rVV10 run on paraelectric thiourea (CH4N2S), 3 GPa (remark: without LO-TO splitting) finished: highest zone-center phonon = 3411 cm⁻¹; vs experiment: CH4N2S (Pnma) at ambient pressure: highest zone-centre phonon 3377 cm⁻¹ (powder, FTIR transmission)
vdW-DF3-opt2 run on tetragonal yttrium disilicide, (110) biaxial strain, ε = +0.5% finished: volume = 19.2 Å³ per atom; vs experiment: unstrained YSi2 (P6/mmm): volume 17.71 Å³/atom (diffraction)
MACE-MPA-0 (machine-learned potential) run on CeZnCd in P-62m finished: bulk modulus = 49 GPa
DFT (PBEsol) run on Ti2IrPtNi2Tl2 in P-4m2 finished: density of states within about 0.2 eV of the Fermi level = 0.897 states/eV per atom
hybrid DFT (HSE06) run on BaSiAs2O8 in C2/m finished: volume = 13.5 Å³ per atom
rev-vdW-DF2 run on Sb3Se4 in R-3m finished: density of states within about 0.2 eV of the Fermi level = 0.452 states/eV per atom
HSE06+D3 run on Hf4SnS9Se in P3m1, at 4 GPa finished: computed smallest direct gap = 2.163 eV, hole mass (harmonic mean over directions) = 0.315 m_e
r2SCAN0 run on Cu4Cd2SnSiS2Se6 in Cm finished: computed smallest direct gap = 2.116 eV
DFT (r2SCAN) run on LiS in Fm-3m finished: computed band gap = 0.00 eV
DFT (PBEsol) run on WIrNi4 in F-43m, (001) biaxial strain, ε = -1% finished: computed band gap = 0.00 eV
DFT (r2SCAN) run on Cu4Al3Sn3 in P3m1 finished: density = 6.461 g/cm³, mean distance to the nearest neighbour = 2.530 Å, lattice constant a = 4.124 Å, lattice constant c = 12.06 Å, mean distance from the Al site to its 10 nearest neighbours = 2.830 Å
r2SCAN+rVV10 run on MgAlGaHfO6 in R3 (remark: doubtful) finished: hole mass (harmonic mean over directions) = 2.620 m_e
MACE-MPA-0 (machine-learned potential) run on NbNi5Pd3 in Imm2 finished: volume = 13.2 Å³ per atom
DFT (LDA) run on ZnWSe4 in C2/c finished: computed band gap = 0.00 eV
HSE06+D3 run on Sn4HfS4Se6 in P3m1 finished: density = 5.524 g/cm³, mean distance to the nearest neighbour = 2.622 Å, lattice constant a = 3.735 Å, lattice constant c = 31.23 Å, mean distance from the Hf site to its 6 nearest neighbours = 2.610 Å
RPA@r2SCAN run on AlPd2Cu in P4/mmm finished: formation energy = -0.65 eV per atom